DFT results

Formula  Symmetry  System  Theory  Remark  Result  observed
Tl2SeO4  Pnma  -  revPBE  it relaxed far from the starting structure  atomic volume 31.6 Å^3/atom  volume = 18.84 Å³/atom (291 K, diffraction)
O'3-sodium nickelate  #12  -  r2SCAN+D3  -  magnetization M 0.25 μ_B/atom  -
L12 TaRh3  -  -  r2SCAN+rVV10  -  atomic volume 14.3 Å^3/atom  volume = 14.38 Å³/atom (diffraction)
inverse spinel cobalt gallate  #74  -  rVV10  -  lattice constant a 5.868 Å; unit-cell parameter b 6.032 Å; lattice parameter c 8.516 Å  -
orthorhombic palladium diselenide  -  -  BLYP  it relaxed far from the starting structure; the highest polar mode's  ω_TO(Γ) 227 cm^-1  -
rhombohedral silver orthoperiodate  #167  -  HSEsol  -  E_form -0.18 eV atom⁻¹  -
rock-salt samarium monotelluride  #225  4f electrons not frozen in the core  LDA+U  -  atomic volume 33.1 Å^3/atom  -
orthorhombic CsSc(SeO3)2  #62  -  vdW-DF3-opt2  -  E_form -1.89 eV atom⁻¹  -
orthorhombic titanium oxybromide  #59  cell and atomic positions from r²SCAN+U+rVV10  PBEsol with its own U and V  -  spin moment at the Ti site 0.69 Bohr magnetons  -
FeI2  P-3m1  -  r2SCAN+D4  -  atomic volume 32.0 Å^3/atom  -
orthorhombic zinc monoantimonide  #61  -  SCAN  -  E_form -0.02 eV atom⁻¹  formation enthalpy = -3.5 kcal/mol, or -0.0759 eV/atom (298 K)
α-rhodium sesquioxide  -  using the r²SCAN-relaxed structure  G0W0 from r2SCAN, plus r2SCAN's shift by spin-orbit coupling  -  calculated E_gap 1.63 eV  band gap = 1.4 eV (I)